TlYbS2 (P63/mmc): calculated and measured properties

Lattice constant c. Calculations give 15.06 Å with HSE06. Experiment gives 15.277 Å (hexagonal beta-RbScO2 type, single crystal, 273 K, single-crystal X-ray diffraction).

Lattice constant a. Calculations give 3.929 Å with HSE06. In the lab it is 3.945 Å (hexagonal beta-RbScO2 type, single crystal, 273 K, single-crystal X-ray diffraction).